- In<sub>5</sub>Ga<sub>2</sub>AlN<sub>8</sub> (indium gallium aluminum nitride) (P3m1): HSE06 hybrid DFT unit-cell edge length a 3.393 Å, c-axis length 22.15 Å, calculated density 6.413 g cm⁻³, nearest-neighbor distance averaged over all atoms 2.020 Å, smallest first-neighbour distance of gallium 1.926 Å, longest Ga bond length in the first coordination shell 2.043 Å
- B<sub>7</sub>PAs<sub>2</sub>Sb<sub>4</sub> (R3m): r2SCAN meta-GGA harmonic average of the effective mass of holes over crystal directions 0.247 m_e
- Cs<sub>2</sub>RbIrF<sub>6</sub> (cesium rubidium iridium fluoride) (I4/m): PET-OMat-S (machine-learned potential) elastic stiffness c44 1.17 GPa, polycrystalline Poisson's ratio ν (Hill average) 0.406
- Ga<sub>2</sub>Al<sub>5</sub>As<sub>4</sub>Bi<sub>3</sub> (R3m): optB88-vdW (remark: doubtful: it includes the strain energy of another functional's geometry) heat of formation -0.3 eV per atom
- CoPd7Si2 (I4/mmm): DFT (PBEsol) (remark: doubtful) DOS within ~0.2 eV of E<sub>F</sub> 0.650 states/eV per atom, degree of spin polarisation around E<sub>F</sub> -57.27 %
- ZrTeS<sub>2</sub> (Pm), +2% (001) biaxial strain: r2SCAN+D3(BJ) strain energy 5.610 meV/atom, mean in-plane normal stress in the tension-positive convention 1.823 GPa
- Mn<sub>2</sub>Ga<sub>2</sub>S<sub>5</sub> (manganese gallium sulfide) (P-3m1), FM state: vdW-DF-C09 net spin moment 1.1 Bohr magnetons per atom
- RuCoNi2 (Imm2): r2SCAN meta-GGA DOS within ~0.2 eV of E<sub>F</sub> 0.894 states/eV per atom, average Fermi velocity 3.013 10⁵ m/s, degree of spin polarisation around E<sub>F</sub> -52.99 %, maximum spin magnetic moment on a single atom 1.873 μ_B
- AlPSiS (P3m1): RPA@r2SCAN heat of formation -0.7 eV per atom
- Mo-Co-Ir compound Mo<sub>2</sub>Co<sub>5</sub>Ir (Amm2): HSE06 hybrid DFT net spin moment 0.8 Bohr magnetons per atom
- Bi<sub>5</sub>As<sub>4</sub>Te (Immm): BEEF-vdW heat of formation 0.0 eV per atom
- C5H4N2O3S2 (P-1): rVV10 average electron effective mass 2.35 m_e
- Sc-Zr-Ag compound Sc<sub>4</sub>ZrAg (P4/mmm), +1.6% (001) biaxial strain: r2SCAN+SOC DOS within ~0.2 eV of E<sub>F</sub> 1.381 states/eV per atom
- Zr3TiSb4 (P3m1): SevenNet-l3i5 (machine-learned potential) elastic stiffness c44 72.82 GPa, polycrystalline Poisson's ratio ν (Hill average) 0.386, polycrystalline longitudinal elastic wave velocity v<sub>l</sub> 4.095 km s⁻¹, polycrystalline shear wave velocity 1.762 km s⁻¹, θ<sub>D</sub> from elastic constants 205.0 K
- Co-Pd compound Co<sub>3</sub>Pd<sub>2</sub> (P-3m1): EAM (force field) elastic stiffness c44 53.22 GPa, polycrystalline Poisson's ratio ν (Hill average) 0.355, polycrystalline longitudinal elastic wave velocity v<sub>l</sub> 5.118 km s⁻¹, polycrystalline shear wave velocity 2.423 km s⁻¹, θ<sub>D</sub> from elastic constants 346.9 K
- TaWCo6 (Pmm2), -1% biaxial strain in the (001) plane: PET-OMat-S (machine-learned potential) average volume per atom 12 A^3/atom
- SrSc<sub>2</sub>FeO<sub>6</sub> (strontium scandium iron oxide) (R-3): r2SCAN meta-GGA maximum spin magnetic moment on a single atom 1.876 μ_B
- Ti-Re-Al compound Ti<sub>3</sub>Re<sub>8</sub>Al (P3m1), +1.5% (0001) biaxial strain: r2SCAN meta-GGA average volume per atom 16 A^3/atom
- Ti-Rh compound Ti<sub>5</sub>Rh<sub>3</sub> (Im-3m): r2SCAN meta-GGA heat of formation -0.7 eV per atom
- GaBP2 (P3m1), +0.8% biaxial strain in the (11-20) plane: HSE06 hybrid DFT theoretical direct band gap 1.275 eV
- Fe-Ir compound FeIr<sub>8</sub> (I4/mmm), under biaxial strain of +3% in the (001) plane, other dimensions fixed: DFT (PBEsol) net spin moment 0.2 Bohr magnetons per atom
- VS<sub>3</sub> (vanadium sulfide) (Cmcm), at 1 GPa: rev-vdW-DF2 average volume per atom 16 A^3/atom
- nevskite (BiSe) (P-3m1), +0.75% uniaxial strain along [1-100]: rVV10 average volume per atom 31 A^3/atom [experimental value: unstrained BiSe (Fm-3m): volume 26.87 Å³/atom (diffraction)]
- Ni5ZnAl2 (Cmmm): PET-OMat-S (machine-learned potential) lowest optical phonon frequency at Γ (imaginary shown as negative) 115.6 cm^-1
- Co3N (P6322), -1.5% biaxial strain in the (11-20) plane, other dimensions held: SevenNet-l3i5 (machine-learned potential) strain energy 3.674 meV/atom, mean in-plane normal stress in the tension-positive convention -3.784 GPa
- PbV<sub>4</sub>C<sub>2</sub>As (P-6m2): r2SCAN+rVV10 DOS within ~0.2 eV of E<sub>F</sub> 0.690 states/eV per atom
- Mg-Sn-Al compound Mg<sub>6</sub>SnAl (P4/mmm), +1% (100) biaxial strain: SevenNet-0 (machine-learned potential) strain energy 0.695 meV/atom, mean in-plane normal stress in the tension-positive convention 0.500 GPa
- FeAlGe (iron aluminum germanide) (P4/nmm): vdW-DF3-opt1 DOS within ~0.2 eV of E<sub>F</sub> 0.613 states/eV per atom, polycrystalline shear modulus in the Voigt-Reuss-Hill approximation 80.38 GPa, polycrystalline Young's modulus (Hill) 202.4 GPa, elastic stiffness c11 251.1 GPa, elastic stiffness c12 54.02 GPa, elastic stiffness c13 93.31 GPa
- CaO (calcium oxide): r2SCAN meta-GGA polycrystalline Poisson's ratio ν (Hill average) 0.216, polycrystalline longitudinal elastic wave velocity v<sub>l</sub> 8.227 km s⁻¹, polycrystalline shear wave velocity 4.952 km s⁻¹, θ<sub>D</sub> from elastic constants 678.1 K [experimental value: Poisson's ratio 0.212 (rock salt, 298 K, Hill average of single-crystal constants, ultrasonic pulse), longitudinal speed of sound 8.094 km/s (300 K, isotropic average from elastic moduli), transverse speed of sound 4.93 km/s (rock salt, polycrystal), Debye temperature 654 K (lime, from elastic constants)]
- ZrCr<sub>2</sub>AlC<sub>2</sub> (zirconium chromium aluminum carbide) (P6<sub>3</sub>/mmc): r2SCAN meta-GGA net spin moment 0.6 Bohr magnetons per atom
- Ca<sub>2</sub>MnBiO<sub>6</sub> (calcium manganese bismuth oxide) (C2/m), -1.6% axial strain in the [010] direction: r2SCAN meta-GGA longest O bond length in the first coordination shell 1.950 Å, average lateral strain 0.409 %
- HfMoWN<sub>3</sub> (hafnium molybdenum tungsten nitride) (Imm2), at 5 GPa: r2SCAN meta-GGA DOS within ~0.2 eV of E<sub>F</sub> 0.482 states/eV per atom